Simulation summary

With r2SCAN meta-GGA, we obtain for FeCo2Ni (I-4m2) an atomic volume of 10.9 Å³/atom.
Calculations on HfZrNbSe6 (R3) with rev-vdW-DF2 yield a near-Fermi-level density of states (DOS, window half-width ≈ 0.2 eV) of 0.469 states/eV per atom.
With r2SCAN meta-GGA, we obtain for La1 O3 Y1 (R$\bar{3}$, no. 148) (R$\bar{3}$ configuration, 50% heteroatomic pairs) (remark: doubtful: a label or description may not fit the structure that was computed) a computed energy gap of 4.33 eV.
With GGA-PBEsol, we obtain for Co2 Ga2 Ir2 Mn1 Zn1 (P4mm, no. 99) an atomic volume of 12.4 Å³/atom.
Calculations on Ta7Co (Pm-3) with r2SCAN meta-GGA yield an atomic volume of 17.3 Å³/atom.
Calculations on Au3 Bi2 K1 Rb2 (R$\bar{3}$m, no. 166) with GGA-PBEsol (remark: without LO-TO splitting) yield a highest optical phonon frequency at Γ of 159 cm⁻¹.
With DFT-LDA, we obtain for C$_{14}$H$_{14}$N$_4$O$_6$ (P$\bar{1}$, no. 2) an average electron effective mass of 4.48 m_e.
Calculations on Ag1 Ga1 S2 (R$\bar{3}$m, no. 166) with GGA-PBEsol yield an atomic volume of 17.1 Å³/atom. When Ag1 Ga1 S2 (I-42d) is measured, the volume is 21.15 Å³/atom (diffraction).